{"formula": "trigonal PbTaCSn", "sg": "P3m1, no. 156", "xc": "rev-vdW-DF2", "a-axis length [Å]": 3.354, "lattice parameter c [Å]": 26.12, "density [g/cm3]": 10.16, "mean distance to the closest neighbouring atom [Å]": 2.386}
{"formula": "orthorhombic Lu3Mn2Pb2Ge", "sg": "Cmcm, no. 63", "xc": "PBE", "a-axis length [Å]": 4.349, "lattice parameter b [Å]": 11.00, "lattice parameter c [Å]": 14.97}
{"formula": "Cu4In3AlO8", "sg": "C2/m", "xc": "SevenNet-l3i5 (machine-learned potential)", "Voigt–Reuss–Hill shear modulus [GPa]": 41.27, "Hill Young's modulus EH [GPa]": 112.1, "polycrystalline Poisson's ratio ν (Hill average)": 0.358, "longitudinal wave speed cL in a polycrystal [km s⁻¹]": 5.604, "transverse wave speed cT in a polycrystalline solid [km s⁻¹]": 2.638, "θD from the mean sound velocity [K]": 374.1}
{"formula": "ScAsSe2Te", "case": "sheet, on the lattice of ScSbSe2Te", "xc": "HSE06", "remark": "doubtful", "EA [eV]": 4.65}
{"formula": "rhombohedral LaYAl2O6", "sg": "R32, no. 155", "case": "at 8 GPa", "xc": "PBE", "volume per atom [Å³ per atom]": 10.4}
{"formula": "Al2PAs", "sg": "P-4m2", "case": "on the lattice of Ga2PAs", "xc": "revPBE", "computed VBM–CBM gap [eV]": 1.40}
{"formula": "monoclinic InAuS3", "sg": "Cc, no. 9", "case": "-1.5% biaxial strain in the (001) plane", "xc": "PET-OMAD-S (machine-learned potential)", "volume per atom [Å³ per atom]": 22.8}
{"formula": "orthorhombic TiWO5", "sg": "Amm2, no. 38", "case": "+3% biaxial strain in the (010) plane", "xc": "MACE-MPA-0 (machine-learned potential)", "volume per atom [Å³ per atom]": 14.2}
{"formula": "monoclinic IrPt3Si4", "sg": "Pm, no. 6", "case": "-3% uniaxial strain along [001]", "xc": "PET-OMat-S (machine-learned potential)", "volume per atom [Å³ per atom]": 14.9}
{"formula": "rhombohedral ordered In0.75Ga0.25P", "sg": "R3m, no. 160", "xc": "PBEsol", "electron effective mass [m_e]": 0.06}
{"formula": "monoclinic ordered Mg0.5Cd0.25Hg0.25Te", "sg": "Cm, no. 8", "case": "-1% biaxial strain in the (010) plane", "xc": "HSE06@PBE", "computed smallest direct gap [eV]": 1.619}
{"formula": "tetragonal YScN2", "sg": "P4/mmm, no. 123", "case": "+2% uniaxial strain along [110], other dimensions held", "xc": "vdW-DF2", "computed VBM–CBM gap [eV]": 0.25}
{"formula": "rhombohedral Ga2AsBi", "sg": "R3m, no. 160", "case": "on the lattice of Ga2AsSb", "xc": "PBE", "mean distance to the closest neighbouring atom [Å]": 2.525, "Bi-site bond length averaged over the 4 nearest neighbours [Å]": 2.678}
{"formula": "GeO2", "case": "atomically thin sheet", "xc": "HSE06", "computed VBM–CBM gap [eV]": 4.87}
{"formula": "monoclinic Ge2Sb2S5", "sg": "Cm, no. 8", "case": "+2% biaxial strain in the (001) plane", "xc": "PBEsol", "ΔE vs. the undeformed cell [meV/atom]": 5.546, "average in-plane stress (tensile positive) [GPa]": 1.928}
{"formula": "rhombohedral Li2HfMoO6", "sg": "R3, no. 146", "case": "+1.6% biaxial strain in the (0001) plane, other dimensions held", "xc": "PBEsol", "mean distance to the closest neighbouring atom [Å]": 1.946, "shortest O nearest-neighbour distance [Å]": 1.830, "longest O–neighbour distance in the first coordination sphere [Å]": 2.112}
{"formula": "orthorhombic YSc4N5", "sg": "Immm, no. 71", "xc": "PET-OMat-S (machine-learned potential)", "B0 [GPa]": 183}
{"formula": "tetragonal In2Te5", "sg": "I4/m, no. 87", "xc": "PBEsol", "volume per atom [Å³ per atom]": 33.2, "expt.": "In2Te5 (C2/c): volume = 35.19 Å³/atom (diffraction)"}
{"formula": "trigonal Zr2InS3", "sg": "P-3m1, no. 164", "xc": "r2SCAN", "density of states within about 0.2 eV of the Fermi energy [states/eV per atom]": 0.452}
{"formula": "monoclinic ordered Ge0.75Si0.25O2", "sg": "P2/m, no. 10", "case": "+0.8% biaxial strain in the (010) plane", "xc": "PBEsol", "hole conductivity effective mass (directional harmonic mean) [m_e]": 1.304, "ΔE vs. the undeformed cell [meV/atom]": 1.308, "average in-plane stress (tensile positive) [GPa]": 3.167}
{"formula": "delafossite AuAlO2", "sg": "R-3m, no. 166", "xc": "LDA", "computed VBM–CBM gap [eV]": 0.71}
{"formula": "trigonal TiVI6", "sg": "P-31m, no. 162", "case": "+1% uniaxial strain along [0001]", "xc": "LDA (VWN)", "density of states within about 0.2 eV of the Fermi energy [states/eV per atom]": 0.739, "spin polarisation near the Fermi level [%]": 65.94, "maximum site-projected spin moment [Bohr magnetons]": 2.079}
{"formula": "Sn2BiNbO6", "sg": "Pmm2", "xc": "r2SCAN+rVV10", "remark": "doubtful", "electron effective mass [m_e]": 0.71}
{"formula": "trigonal GeBi2Sb2Te7", "sg": "P-3m1, no. 164", "xc": "rVV10", "Voigt–Reuss–Hill shear modulus [GPa]": 22.09, "Hill Young's modulus EH [GPa]": 55.02, "C11 [GPa]": 72.69, "C12 [GPa]": 18.25, "C13 [GPa]": 24.88}